According to PBEsol, the Hg2MgSe3 (010) surface (Imm2, No. 44) (12.9 Å film) has an ionisation energy of 5.73 eV.
According to r2SCAN, the WRaF6 (11-20) surface (R-3m, No. 166) (11.4 Å film) has an ionisation energy of 3.83 eV.
According to HSEsol, the Pb2HgBr4 (110) surface (C2/m, No. 12) (8.4 Å film) has an ionisation energy of 6.44 eV.
At the r2SCAN level, a sheet of InSbSe (remark: doubtful) shows an ionisation energy of 5.42 eV.
According to r2SCAN, the ordered Sn0.75Ge0.25Se (110) surface (P2/c, No. 13) (10.5 Å film) has an ionisation energy of 4.24 eV.
At the PBEsol level, the (110) surface of SrSnS2 (Pmn21) (11.7 Å film) shows an ionisation energy of 3.20 eV.
At the r2SCAN level, the ZnSr2PAs (100) surface (P2_1/m, No. 11) (21.1 Å film) shows an ionisation energy of 3.14 eV.
At the HSEsol level, the alpha-ferric oxide (11-20) surface (9.4 Å film) shows an ionisation energy of 6.11 eV. In the lab, Fe2O3 (hematite (alpha, corundum type), R-3c) shows an ionisation energy of 6.6 eV (film, photoelectron spectroscopy).